Simulation summary

With r2SCAN+rVV10, we obtain for B2FHgO3 [#148] a volume of 12.5 Å³/atom.
With r2SCAN, we obtain for In2Lu2O12Zr3 [#1] a volume of 12.5 Å³/atom.
With HSE06, we obtain for AgBr [#156] a volume of 30.3 Å³/atom. Experiment gives AgBr (Fm-3m) a volume of 24.04 Å³/atom (diffraction).
With r2SCAN, we obtain for AgAs2Li3Mn [#24] a volume of 16.6 Å³/atom.
With r2SCAN+rVV10, we obtain for Rb2LiAlF6 [P63mc] a volume of 13.2 Å³/atom.
With r2SCAN, we obtain for BiCdFO2 [#2] a volume of 16.9 Å³/atom.
Calculations on Li2O [#225] with r2SCAN yield a volume of 8.0 Å³/atom. Experiment gives it a volume of 8.18 Å³/atom (diffraction).
Calculations on ClCrO [#59] with r2SCAN yield a volume of 16.5 Å³/atom.